First-principles data

| Crystal | Symmetry | Case | Functional | Result | lab value |
|---|---|---|---|---|---|
| SrAg2Si2 | I4/mmm | +1% biaxial strain in the (001) plane | DFT-PBEsol | lattice constant a 4.383 angstrom; c 10.28 angstrom; density 6.046 g/cc; ⟨dNN⟩ 2.638 angstrom; shortest center-to-vertex distance in the Sr coordination polyhedron 3.312 angstrom; longest center-to-vertex distance in the Sr coordination polyhedron 3.377 angstrom | unstrained SrAg2Si2 (ThCr2Si2 type, I4/mmm): a = 4.38, c = 10.48 Å (X-ray diffraction), density = 5.94 g/cm³ (X-ray density, X-ray diffraction) |
| Ge₃Si | P4̄m2, #115 | - | DFT-PBE | lattice constant a 4.012 angstrom; c 5.670 angstrom; density 4.475 g/cc; ⟨dNN⟩ 2.446 angstrom; shortest center-to-vertex distance in the Si coordination polyhedron 2.435 angstrom; longest center-to-vertex distance in the Si coordination polyhedron 2.435 angstrom | - |
| CdZnO2 | Cm | +1% biaxial strain in the (001) plane | DFT-PBEsol | lattice constant a 17.73 angstrom; b lattice parameter 3.394 angstrom; c 5.909 angstrom; density 6.248 g/cc; ⟨dNN⟩ 2.027 angstrom; shortest center-to-vertex distance in the Zn coordination polyhedron 1.955 angstrom | - |
| Cr₂WMoN₄ | Cm, #8 | -2.4% biaxial strain in the (100) plane | DFT-PBE | lattice constant a 12.04 angstrom; b lattice parameter 2.730 angstrom; c 4.726 angstrom; density 10.23 g/cc; ⟨dNN⟩ 2.057 angstrom; shortest center-to-vertex distance in the W coordination polyhedron 2.058 angstrom | - |
| Sr₂LuFeO₅ | Ima2, #46 | - | PBE+U | lattice constant a 15.30 angstrom; b lattice parameter 6.122 angstrom; c 5.943 angstrom | - |
| Gd₂Ru₂Ga | Cmce, #64 | - | PBE+U | lattice constant a 5.929 angstrom; b lattice parameter 9.771 angstrom; c 7.156 angstrom | - |
| Li₅BiO | F4̄3m, #216 | at 4 GPa | DFT-PBEsol | lattice constant a 7.481 angstrom; density 4.119 g/cc; ⟨dNN⟩ 2.073 angstrom; shortest center-to-vertex distance in the Li coordination polyhedron 1.661 angstrom; longest center-to-vertex distance in the Li coordination polyhedron 3.240 angstrom; relative volume change -12.24 % | - |
| KCO₂ | Pbam, #55 | - | DFT-PBE | lattice constant a 6.202 angstrom; b lattice parameter 11.06 angstrom; c 3.499 angstrom; density 2.300 g/cc; ⟨dNN⟩ 1.662 angstrom; shortest center-to-vertex distance in the O coordination polyhedron 1.264 angstrom | a = 6.116, b = 10.912, c = 3.44 Å (diffraction, on the paper's own axes) |
| WMoS3Se | P3m1 | -1.5% biaxial strain in the (0001) plane | PBE+D3(BJ) | lattice constant a 3.134 angstrom; c 12.31 angstrom; density 7.218 g/cc; ⟨dNN⟩ 2.417 angstrom; shortest center-to-vertex distance in the S coordination polyhedron 2.396 angstrom; longest center-to-vertex distance in the S coordination polyhedron 2.397 angstrom | - |
| MnBiS₂Cl | C2/m, #12 | +1% biaxial strain in the (001) plane | DFT-PBEsol | lattice constant a 12.37 angstrom; b lattice parameter 3.873 angstrom; c 9.111 angstrom; density 5.529 g/cc; ⟨dNN⟩ 2.544 angstrom; shortest center-to-vertex distance in the Bi coordination polyhedron 2.629 angstrom | - |
| MgCdInGa₃O₈ | R3m, #160 | - | DFT-PBEsol | lattice constant a 6.049 angstrom; c 15.29 angstrom; density 6.054 g/cc; ⟨dNN⟩ 2.022 angstrom | - |
| Ga₄Se₃S | P3m1, #156 | +1% biaxial strain in the (0001) plane | PBE+D3(BJ) | lattice constant a 3.775 angstrom; c 15.63 angstrom; density 4.717 g/cc; ⟨dNN⟩ 2.451 angstrom; shortest center-to-vertex distance in the S coordination polyhedron 2.405 angstrom; longest center-to-vertex distance in the S coordination polyhedron 2.405 angstrom | - |
| DyLaNi₈B₂ | P6/mmm, #191 | - | DFT-PBE | lattice constant a 5.014 angstrom; c 7.004 angstrom | - |
| Hf₂Au | I4/mmm, #139 | +0.75% biaxial strain in the (001) plane | DFT-PBEsol | lattice constant a 3.233 angstrom; c 11.44 angstrom; density 15.38 g/cc; ⟨dNN⟩ 2.942 angstrom; shortest center-to-vertex distance in the Au coordination polyhedron 2.942 angstrom; longest center-to-vertex distance in the Au coordination polyhedron 3.233 angstrom | unstrained Hf2Au (I4/mmm): a = 3.231, c = 11.606 Å (diffraction) |
| TiV₂NbO₈ | Pm, #6 | -2% biaxial strain in the (010) plane | DFT-PBEsol | lattice constant a 5.957 angstrom; b lattice parameter 3.918 angstrom; c 8.394 angstrom; density 3.142 g/cc; ⟨dNN⟩ 1.815 angstrom; shortest center-to-vertex distance in the V coordination polyhedron 1.732 angstrom | - |
| AgSbSe₂ (silver antimony selenide) | P3m1, #156 | - | DFT-PBEsol | lattice constant a 4.675 angstrom; c 6.095 angstrom; density 5.580 g/cc; ⟨dNN⟩ 2.595 angstrom; shortest center-to-vertex distance in the Ag coordination polyhedron 2.642 angstrom; longest center-to-vertex distance in the Ag coordination polyhedron 2.737 angstrom | AgSbSe2 (halite, Fm-3m): density = 6.6 g/cm³ |
| HfW2CN2 | P3m1 | at 9 GPa | DFT-r2SCAN | lattice constant a 3.039 angstrom; c 7.884 angstrom; density 15.43 g/cc; ⟨dNN⟩ 2.155 angstrom; shortest center-to-vertex distance in the Hf coordination polyhedron 2.197 angstrom; longest center-to-vertex distance in the Hf coordination polyhedron 2.219 angstrom | - |
| GaSb (gallium antimonide) | I4̄m2, #119 | -2.25% uniaxial strain along [110] | DFT-PBEsol | lattice constant a 5.406 angstrom; c 3.091 angstrom; density 7.044 g/cc; ⟨dNN⟩ 2.811 angstrom; shortest center-to-vertex distance in the Sb coordination polyhedron 2.811 angstrom; longest center-to-vertex distance in the Sb coordination polyhedron 3.091 angstrom | unstrained GaSb (zincblende, F-43m): density = 5.6 g/cm³ (300 K) |
| Si₂N₂O (disilicon dinitride oxide) | Cmc2₁, #36 | -1.2% uniaxial strain along [010] | DFT-PBE | lattice constant a 8.992 angstrom; b lattice parameter 5.481 angstrom; c 4.899 angstrom; density 2.756 g/cc; ⟨dNN⟩ 1.677 angstrom; shortest center-to-vertex distance in the N coordination polyhedron 1.733 angstrom | Si2N2O (Cmc21): a = 8.871, b = 5.491, c = 4.85 Å (diffraction, on the paper's own axes); unstrained Si2N2O (sinoite, Cmc21): density = 2.84 g/cm³ (calculated from X-ray cell) |
| ScAlO₃ (scandium aluminate) | Cm, #8 | +2% biaxial strain in the (100) plane | DFT-PBE | lattice constant a 12.41 angstrom; b lattice parameter 3.203 angstrom; c 6.082 angstrom; density 3.412 g/cc; ⟨dNN⟩ 1.884 angstrom; shortest center-to-vertex distance in the O coordination polyhedron 1.828 angstrom | unstrained ScAlO3 (perovskite, Pnma): density = 4.28 g/cm³ |
| Nb₃Co₈NiGa₄ | Pm3̄m, #221 | - | DFT-PBE | lattice constant a 5.901 angstrom | - |
| HfTiSi₄ | Amm2, #38 | - | DFT-PBE | lattice constant a 3.621 angstrom; b lattice parameter 3.619 angstrom; c 14.16 angstrom; density 6.063 g/cc; ⟨dNN⟩ 2.542 angstrom; shortest center-to-vertex distance in the Hf coordination polyhedron 2.686 angstrom | - |
| Sb₄Bi₃Br₃ | C2/m, #12 | - | DFT-PBE | lattice constant a 23.83 angstrom; b lattice parameter 4.035 angstrom; c 7.558 angstrom; density 6.415 g/cc; ⟨dNN⟩ 2.969 angstrom; ∠(a, c) of the conventional cell 105.4 ° | - |
| BAl₃As₄ | Amm2, #38 | Pm order | DFT-PBEsol | lattice constant a 3.842 angstrom; b lattice parameter 7.747 angstrom; c 11.02 angstrom; density 3.962 g/cc; ⟨dNN⟩ 2.276 angstrom | - |